Calculated properties

formula & symmetry & system & expt. & method & remark & result \\
\hline
Hf-Rh-Pt-Zn compound HfRhPtZn & I-4m2 & substitutional Ni on the Pt site, on 1 of 8 sublattice sites & - & DFT (PBEsol) & - & substitution energy 1.2 eV \\
orthorhombic inverse perovskite Sr$_3$SiO & - & - & optical gap = 0.84 eV (from a Tauc plot for a direct gap, at room temperature, by diffuse reflectance, on a pressed powder) & HSE12s & - & calculated band gap 0.7 eV \\
La-Pd-In compound LaPd$_8$In$_2$ & P-1 & (010) facet, 12.3 Å thick & - & HSE06 hybrid DFT & doubtful: it includes the strain energy of another functional's geometry & surface energy 1.2 J/m² \\
hafnium titanium nitride (Hf$_4$TiN$_5$) & I4/m & - & - & r2SCAN-L & doubtful: it includes the strain energy of another functional's geometry & energy of formation -1.9 eV per atom \\